DFT-r2SCAN predicts that Ba3Pd2PtMn3Ga3 [Cm] has a formation energy of -0.5 eV per atom.
vdW-DF3-opt1 gives a (010)-oriented surface of cesium rubidium lanthanum fluoride (CsRb2LaF6) [C2/m] (7.0 Å film) an ionization potential of 6.7 eV.
DFT-HSE06 predicts that intermetallic Co3Cu4Al7 [P4/mmm] has a density of states within about 0.4 eV of the Fermi level of 0.177 states/eV per atom, a spin polarisation near the Fermi level of 2.42 % and a largest spin moment on one atom of 1.151 μB.
DFT-HSE06 gives a (010)-oriented surface of barium ruthenium germanide (BaRu2Ge2) [Fddd] (13.1 Å film) (remark: doubtful: it includes the strain energy of another functional's geometry) a surface energy of 1.6 J/m².
DFT-PBEsol gives intermetallic TiNb2Ru3 [P-3m1] a formation energy of -0.4 eV per atom.
DFT (LDA) predicts that a neutral S vacancy (site 4 of 5) in MgZn5S5Se [R3m] (36-atom cell) has a calculated widest gap near the Fermi level of 1.359 eV and a calculated gap between filled and empty levels of 1.359 eV.
DFT-PBEsol predicts that scandium monoselenide (ScSe) [P-6m2] has a density of states within about 0.4 eV of the Fermi level of 0.997 states/eV per atom.
HISS+SOC predicts that Tl_Ga in ordered InGa0.5Al0.5S3 [C2/c] (1 in 4) has a calculated widest gap near the Fermi level of 2.824 eV and a calculated gap between filled and empty levels of 2.824 eV.
r2SCAN+SOC predicts that neutral v_Pd (site 2 of 3) in ordered LaPd2In0.5Al1.5 [C222] (30-atom cell, from the pure elements) (remark: doubtful: it includes the strain energy of another functional's geometry) has a formation energy of 1.7 eV.
revM06 gives Fe_Ga (site 1 of 3) in ordered Ga0.875Al0.125As [Fmm2] (1 in 21) a calculated widest gap near the Fermi level of 2.869 eV, a calculated gap between filled and empty levels of 2.869 eV, a net spin moment of the cell of 5 μB and a largest spin moment on one atom of 3.826 μB.
DFT-r2SCAN gives copper nickel selenide (Cu3NiSe4) [P-43m] (remark: doubtful) a Poisson's ratio (Hill average) of 0.303.
r2SCAN+rVV10 predicts that Ca_Na in NaH2I [P21/m] (25% Ca) has a net spin moment of the cell of 0.998 μB and a largest spin moment on one atom of 0.269 μB.
r2SCAN+D3(BJ) predicts that Sc substituting for Ga in zinc-blende GaSb [F-43m] (1 in 16) has a calculated widest gap near the Fermi level of 0.710 eV and a calculated gap between filled and empty levels of 0.710 eV. In the lab, undoped GaSb (zincblende, F-43m) shows a band gap of 0.81 eV (4 K).
r2SCAN+D3(BJ)-ATM predicts that neutral N_C in Ti2Nb2CN3 [P4/mmm] (32-atom cell, from the pure elements) has a formation energy of -1.4 eV.
DFT (LDA) predicts that vanadium nitride (V3N2) [R-3c] (remark: doubtful: it includes the strain energy of another functional's geometry) has a formation energy of -1.4 eV per atom.
MACE-MPA-0 (machine-learned potential) gives a (10-10)-oriented intermetallic Mg3Y3IrPt2 surface [P-62m] (6.3 Å film) a surface energy of 1.1 J/m².
DFT-PBEsol predicts that the (100) surface of HfCu4Zn4 [I4/mmm] (8.4 Å film) has a work function of 4.6 eV.
vdW-DF predicts that Sb_Te (site 1 of 2) in ordered Cd0.8Hg0.2S0.6Te0.4 [Cm] (1 in 6) (remark: doubtful: it includes the strain energy of another functional's geometry) has a substitution energy of 1.4 eV.
HLE17 gives copper hafnium selenide (Cu2HfSe3) [P21/m] a mean electron effective mass of 0.70 electron masses.
DFT-HSE06 gives nickel germanide (Ni3Ge) [I4/mmm] (remark: doubtful: it includes the strain energy of another functional's geometry) a formation energy of -0.2 eV per atom. In the lab, Ni3Ge (Pm-3m) shows a formation enthalpy of -117 kJ/mol, or -0.303 eV/atom.
rev-vdW-DF2 predicts that Ca2BiSbSe4F2 [Imma] has a formation energy of -1.8 eV per atom.
DFT-r2SCAN gives neutral v_Ag in a sheet of AgBSe2 (32-atom cell) a work function of 5.8 eV.
HSE06+D3(BJ) gives tantalum disulfide (TaS2) [R-3m] a density of states within about 0.4 eV of the Fermi level of 0.345 states/eV per atom.
HSE12 gives the (110) surface of Pd2NiAu [P4/mmm] (7.9 Å film) (remark: doubtful: the cells may be in different spin or electronic states, so their differences needn't come from the stated change) a density of states within about 0.2 eV of the Fermi level of 0.237 states/eV per atom and a spin polarisation near the Fermi level of -37.17 %.